formula	space group	case	functional	remark	result	expt.
Zr2CoNiGe2	No. 26	1 + 1 superlattice	r²SCAN	-	average DOS within approximately ±0.4 eV of the Fermi level 0.629 states/eV per atom	-
Ce2CuAgO2S2	P21/m	2 + 2 superlattice	MACE-MPA-0 (machine-learned potential)	-	cell volume per atom 17 Å^3/atom	-
anti-Ruddlesden–Popper Ca4As2O	I4/mmm	-	GGA-PBEsol	-	E_form -1.8 eV per atom	-
LaScW2Fe2	No. 53	2 + 2 superlattice	GGA-PBEsol	-	cell volume per atom 17 Å^3/atom	-
SrY2S4	No. 10	-	r²SCAN	-	hole effective mass mh* harmonically averaged over directions 0.872 m₀	-
Pd2NiPtSi2	No. 115	1 + 1 superlattice	HSE	-	calculated energy gap 0.0 eV	-
NbRu3	P63/mmc	-	GGA-PBEsol	-	average DOS within approximately ±0.4 eV of the Fermi level 1.166 states/eV per atom	-
ZrAuGa	P63/mmc	-	HSE	-	E_form -0.6 eV per atom	-
V2Co3Rh3	No. 166	1 + 1 superlattice	LDA	-	average DOS within approximately ±0.4 eV of the Fermi level 0.956 states/eV per atom	-
Au2In3	No. 164	-	r²SCAN	-	E_form -0.2 eV per atom	-
La4Se3S3	No. 2	2 + 2 superlattice	GW (G₀W₀@r²SCAN)	-	median energy of optical transitions 5.832 eV	-
Ti4CO2N	No. 123	2 + 2 superlattice	GGA-PBEsol	-	average DOS within approximately ±0.4 eV of the Fermi level 0.489 states/eV per atom	-
FeCoGaGe	P4/nmm	1 + 1 superlattice	BEEF-vdW	doubtful: it includes the strain energy of another functional's geometry	E_form -0.1 eV per atom	-
Zr4FeCo	No. 97	-	EAM (force field)	doubtful: it relaxed to a cell whose proportions differ from the given one's by over 8%	cell volume per atom 18 Å^3/atom	-
purple plague (AuAl2)	Fm-3m	-	SevenNet-0 (machine-learned potential)	-	cell volume per atom 19 Å^3/atom	volume 18.00 Å³/atom (diffraction)
SnPbO2	Pm	1 + 1 superlattice	r²SCAN+rVV10	-	hole effective mass mh* harmonically averaged over directions 1.085 m₀	-